According to vdW-DF-cx, orthorhombic Ga3P2N in Cmc2_1 (+2.4% uniaxial strain along [001]) has a volume per atom of 17.6 Å³/atom.
According to PBE+D3(BJ), rock-salt GaAs has a volume per atom of 18.9 Å³/atom. In experiments on GaAs (F-43m), the volume is 22.59 Å³/atom (diffraction).
At the HSE06@PBE level, CuAu-type In0.5Ga0.5P shows a computed minimum direct band gap of 1.483 eV. When In0.5Ga0.5P (alloy, F-43m) is measured, the band gap is 1.9 eV (295 K).
At the r2SCAN meta-GGA level, tetragonal ordered Sr0.5Ca0.5Zr0.5Ti0.5O3 in P-42_1m shows a volume per atom of 12.5 Å³/atom.
According to PBE+U, FeTlOF3 in P21 has a heat of formation of -2.03 eV/atom.
According to DFT (PBEsol), rhombohedral Mg2TiGeO6 in R3 (-1.6% uniaxial strain along [0001]) (remark: doubtful) has a harmonic average of the effective mass of holes over crystal directions of 1.300 m_e.
At the DFT (PBEsol) level, orthorhombic TiTaW in Imma shows a unit-cell parameter a of 5.148 Å, a cell length b of 5.268 Å, a lattice constant c of 7.363 Å, a ρ_calc of 13.73 g/cc, a mean nearest-neighbour distance of 2.737 Å and a shortest center-to-vertex distance in the Ta coordination polyhedron of 3.034 Å.
According to PET-MAD-S 1.6 (machine-learned potential), tetragonal LaAlO3 in I4/mcm (-1% uniaxial strain along [001]) has a volume per atom of 10.7 Å³/atom. In the lab, unstrained LaAlO3 (Pm-3m) shows a volume of 11.08 Å³/atom (diffraction).
According to DFT (PBEsol), monoclinic ordered Hf0.25Ti0.75O2 in P2/m (remark: doubtful) has a me* of 0.87 m_e.
At the DFT (PBE) level, trigonal AlW in P3m1 (remark: doubtful: it includes the strain energy of another functional's geometry) shows a heat of formation of 0.15 eV/atom.
According to SCAN, rhombohedral AuZn3 in R-3m (on the lattice of AuAg3) has a computed energy gap of 0.00 eV. As measured, unstrained AuZn3 (primitive cubic, Pm-3n) has a band gap of 0 eV (a metal, no gap).
At the PET-OMat-S (machine-learned potential) level, orthorhombic Ta3Zr3Sb2 in Pmm2 shows a volume per atom of 20.4 Å³/atom.
At the PBE+U level, La4TlCoO8 in Cmmm shows a heat of formation of -2.75 eV/atom.
According to r2SCAN+D3(BJ), fluorite-type LuH2 (+1.5% biaxial strain in the (110) plane, other dimensions held) has a DOS near EF (about ±0.2 eV) of 0.184 states/eV per atom, an average Fermi velocity of 7.612 10⁵ m/s, an E_strain of 3.004 meV atom⁻¹ and an average in-plane stress (tensile positive) of 3.727 GPa.
At the DFT (PBEsol) level, rhombohedral BaAg2Pb in R-3m shows a volume per atom of 28.8 Å³/atom.
According to revTPSS, tetragonal Hf2TiSnO8 in P-42m (remark: doubtful) has a harmonic average of the effective mass of holes over crystal directions of 2.027 m_e.
According to r2SCAN meta-GGA, monoclinic TiTaAl2 in C2/m has a shortest center-to-vertex distance in the Ta coordination polyhedron of 2.808 Å and a largest Ta–ligand distance in the first coordination shell of 2.870 Å.
According to DFT (PBE), Ni2Cu5 in C2/m (-1% biaxial strain in the (001) plane) has a largest Ni–ligand distance in the first coordination shell of 2.571 Å and an out-of-plane strain ε⊥ for the (001) orientation of 1.093 %.
According to r2SCAN meta-GGA, rhombohedral GaSnC2 in R-3m (at 7.5 GPa) has a volume per atom of 11.4 Å³/atom.
According to PET-OMAD-S (machine-learned potential), monoclinic MgPb4S3Se2 in Cm has a compression modulus of 48 GPa.
At the DFT (PBE) level, NiCuAl3 in P3m1 shows a DOS near EF (about ±0.2 eV) of 0.203 states/eV per atom, an orientationally averaged unscreened plasma frequency of 5.668 eV, a bare in-plane plasma frequency ωp,ab of 5.957 eV, a Drude plasma energy ħω_p along the c axis of 5.038 eV, a product of resistivity and electron mean free path, averaged over directions of 14.39 10⁻¹⁶ Ω m² and a ρλ perpendicular to the c-axis of 13.14 10⁻¹⁶ Ω m².
At the PET-OMat-S (machine-learned potential) level, Hf2VC3 in I4/mmm shows a single-crystal elastic constant C44 of 154.3 GPa.
At the LDA+SOC level, Al3N2Sb in P3m1 shows a computed energy gap of 0.00 eV.
According to DFT (PBE), monoclinic RbAgAu6S4 in Cm has a harmonic average of the effective mass of holes over crystal directions of 1.839 m_e.